PdSe$_{2}$Br$_{2}$Cl$_{4}$ (P$\bar{1}$, #2) / HSE06+D3 (remark: without LO-TO splitting) / highest-frequency Γ mode without LO–TO splitting 410 1/cm
MgZnSeTe (R3m), +0.8% biaxial strain in the (0001) plane / r²SCAN / E$_{strained}$ − E$_{unstrained}$ 1.031 meV/atom / mean in-plane normal stress in the tension-positive convention 0.792 GPa
SiH$_{3}$Br (bromosilane) (Pmn2$_{1}$, #31) / LDA (remark: without LO-TO splitting) / highest-frequency Γ mode without LO–TO splitting 2179 1/cm
Al$_{2}$PSbO$_{8}$ (Cmmm, #65) / PBEsol / CBM effective mass 0.33 m0
Co5Al4Si (P4/mmm) / PBEsol+SOC / DOS within ~0.2 eV of E$_{F}$ 0.573 states/eV per atom / maximum local spin moment 0.439 Bohr magnetons / magnitude of the largest atomic orbital magnetic moment 0.014 Bohr magnetons
Ti$_{2}$Mo$_{2}$S$_{5}$Se$_{3}$ (P3m1, #156), strained +1.12% in shear between [11$\bar{2}$0] and [1$\bar{1}$00] / r2SCAN+D3(BJ) / DOS within ~0.4 eV of E$_{F}$ 0.247 states/eV per atom / E$_{strained}$ − E$_{unstrained}$ 0.449 meV/atom / shear stress σ$_{s}$ 0.670 GPa
Rb$_{4}$AuBr$_{3}$ (Cmmm, #65) / PBEsol / G$_{Hill}$ 6.43 GPa / Hill Young's modulus E$_{H}$ 16.58 GPa / polycrystalline Poisson's ratio ν (Hill average) 0.289 / longitudinal sound speed in the polycrystalline material 2.325 km/s / v$_{t}$ (polycrystal) 1.266 km/s
BaCu$_{2}$S$_{2}$ (I4$_{1}$/amd, #141) / r²SCAN / volume per atom 25.0 Å³/atom; vs experimental value: BaCu2S2 (Pnma): volume = 19.67 Å³/atom (diffraction)
KTl$_{2}$TaO$_{4}$ (Cm, #8) / SevenNet-l3i5 (machine-learned potential) / volume per atom 22.9 Å³/atom
cubic magnesium hexafluorozirconate / HSE06+BSE / electron–hole binding energy of the lowest direct excitonic state 3.649 eV / E$_{X}$ (lowest bright state) 6.614 eV / index of refraction at 589 nm (excitons included) 1.462
Cu3As (Pm-3m) / PBEsol / volume per atom 22.9 Å³/atom; vs experimental value: Cu3As (P-3c1): volume = 13.48 Å³/atom (diffraction)
InAl$_{3}$Sb$_{2}$As$_{2}$ (R3m, #160) / vdW-DF2 / G$_{Hill}$ 26.79 GPa / Hill Young's modulus E$_{H}$ 66.37 GPa / elastic stiffness c11 81.79 GPa / elastic stiffness c12 24.52 GPa / elastic stiffness c13 19.51 GPa / elastic stiffness c33 90.56 GPa